Simulation summary

Calculations on MgZn2-type CaAl$_2$ with r2SCAN yield a cell volume per atom of 21.3 Å³/atom. Experimentally, CaAl2 (Fd-3m) has a volume of 21.49 Å³/atom (diffraction).